Computed values

PBEsol gives Ce2PdIn8 (space group P4/mmm) (at 1 GPa) a cell volume per atom of 23.3 A^3/atom.

PBEsol gives Cu2ZnGa2S5 (space group Cm) (-1.2% biaxial strain in the (010) plane) a cell volume per atom of 18.2 A^3/atom.

MACE-MPA-0 (machine-learned potential) gives Ag12NiIn3 (space group P4/mmm) (-2.4% uniaxial strain along [001]) a cell volume per atom of 18.3 A^3/atom.

PBEsol gives AgAuCu3In (space group P-3m1) (P-3m1 order with 0% unlike pairs) a cell volume per atom of 14.7 A^3/atom.

PBEsol predicts that A-type gadolinium oxide (+0.8% biaxial strain in the (11-20) plane) has a cell volume per atom of 14.0 A^3/atom. When unstrained Gd2O3 (Ia-3) is measured, the volume is 15.70 Å³/atom (diffraction).

PET-OMat-S (machine-learned potential) gives HfZr3Pb2As2 (space group P3m1) a cell volume per atom of 23.0 A^3/atom.

r²SCAN gives Zr4CoNiGe2Si2 (space group Cm) a cell volume per atom of 16.3 A^3/atom.

PBEsol gives Cs2AuH5 (space group I4mm) (-2% biaxial strain in the (001) plane) a cell volume per atom of 21.7 A^3/atom.

r2SCAN+D3(BJ) predicts that C2H2N6O4 (space group P21/c) (at 4 GPa) has a cell volume per atom of 9.3 A^3/atom. Experimentally, C2H2N6O4 (P21/c) at ambient pressure has a volume of 11.47 Å³/atom (293 K, diffraction).

r²SCAN predicts that Zr6GaP2 (space group P-62m) (+1.5% biaxial strain in the (0001) plane) has a cell volume per atom of 19.7 A^3/atom.

PBEsol+D3(BJ) predicts that CsZnP (space group P-6m2) has a cell volume per atom of 26.2 A^3/atom.

r²SCAN predicts that K3BP2 (space group C2/c) has a cell volume per atom of 29.0 A^3/atom. Experiment gives it a volume of 29.20 Å³/atom (diffraction).

r²SCAN predicts that Bi2Si3O9 (space group P63/m) (+0.75% biaxial strain in the (10-10) plane) has a cell volume per atom of 13.9 A^3/atom.

LDA gives phosphorus (space group R-3m) (+2.4% uniaxial strain along [0001]) a cell volume per atom of 22.2 A^3/atom. Measurements on unstrained P (Cmce) find a volume of 19.03 Å³/atom (293 K, diffraction).

r²SCAN gives Al5N3As2 (space group I4/mmm) a cell volume per atom of 13.0 A^3/atom.

r2SCAN+rVV10 predicts that WTe2 (space group P-6m2) has a cell volume per atom of 26.3 A^3/atom.